Calculated properties

* La2NiS4(100) surface in I4/mmm, #139, 4.7-Å-thick slab: PW91 (remark: doubtful) work function 5.2 eV
* WMo, (010)-oriented film, t_film ≈ 9 Å, surface ∥ parent {110}_cubic, outermost Mo → Ta: LDA work function 5.0 eV
* PdAs2, (001)-oriented film, approximately 9 Å thick: PBEsol work function 4.9 eV
* C in Fmmm, #69, nanosheet, 1 ML: PBE work function 4.3 eV [experimental value: C (graphene, P63/mmc): work function = 4.39 eV (monolayer, threshold X-PEEM)]
* AgAl in R-3m, (11-20) surface, 10.4 Å film: LDA work function 4.5 eV
* VPtNi(010) surface in Imm2, #44, 11.0-Å-thick slab: PBE work function 4.6 eV
* IrPtGe2(100) surface in Pmn2_1, #31, 7.4-Å-thick slab: r2SCAN work function 4.8 eV
* AuAg(10-11) surface in R-3m, #166, 10.1-Å-thick slab: PBE work function 4.8 eV
* cubic BAs in F-43m, (110) surface, 5.1 Å film: r²SCAN+D3(BJ) work function 5.7 eV
* Ba2IrO4, (001)-oriented film, thickness t ≈ 13 Å (ordered-cell indices): LDA work function 2.4 eV
* MgLaAuAl in F-43m, (110) surface, 10.2 Å film: PBE work function 3.4 eV
* α-Bi(0001) surface, 15.5-Å-thick slab: PBE+D3(BJ) work function 4.1 eV [experimental value: Bi (R-3m): work function = 4.17 eV (mean of literature values, contact potential)]
* TiAg in P4/nmm, (100) surface, 8.5 Å film: optB86b-vdW work function 3.9 eV
* InBi(100) surface in P4/nmm, #129, 12.2-Å-thick slab: PBEsol work function 4.1 eV
* AlB2-type VB2 in P6/mmm, (11-20) surface, 9.0 Å film: MS2 work function 5.1 eV [experimental value: VB2 (P6/mmm): work function = 4.03 eV (298 K)]
* PtGa4(110) surface in Ccce, #68, 7.6-Å-thick slab: PBEsol work function 4.3 eV
* Pt2Si3(11-20) surface in P6_3/mmc, #194, 7.9-Å-thick slab: PBE work function 4.9 eV
* Ni3Sb4(001) surface in C2/m, #12, 15.7-Å-thick slab: PBEsol work function 4.5 eV
* CdI2-type FeBr2, nanosheet, 1 ML: rev-vdW-DF2 work function 5.4 eV
* TaNbC2 in P-6m2, (11-20) surface, 7.6 Å film: r2SCAN work function 3.8 eV
* LuNi2B2C(100) surface in I4/mmm, #139, 6.9-Å-thick slab: PBEsol work function 4.4 eV
* Pb2SSe in R-3m, (11-20) surface, 6.4 Å film: LAK work function 4.3 eV
* VNi2, (010) film, about 7 Å thick, with Mo for the outermost V: PBE work function 4.6 eV
* WC-type NbN in P-6m2, (11-20) surface, 8.8 Å film: PBE+SOC work function 3.7 eV [experimental value: NbN (phase not stated): work function = 3.92 eV]
* Ru2NiCu in R-3m, (11-20) surface, 6.5 Å film: PBEsol work function 4.7 eV
* Hf2Pd(100) surface in I4/mmm, #139, 6.5-Å-thick slab: PBEsol work function 3.5 eV
* ZrNiSi2(010) surface in Pmn2_1, #31, 11.4-Å-thick slab: LDA work function 3.2 eV
* TiW in P21/m, (001) surface, 15.4 Å film: r2SCAN work function 3.4 eV
* Ag(100) surface in C2/m, #12, 10.3-Å-thick slab: PBE+D3(BJ) work function 4.2 eV [experimental value: Ag (fcc, Fm-3m): work function = 4.64 eV ((100) face, photoelectric measurement)]
* Fe3Si in Fm-3m, (110) surface, 7.9 Å film: PBE work function 4.8 eV
* Sn2Ge2H, nanosheet, bromine replacing the outermost hydrogen: rVV10 work function 5.7 eV
* PdTa2S3Se3 in Cm, #8, nanosheet, 1 ML: PBE+D3(BJ) (remark: doubtful) work function 5.3 eV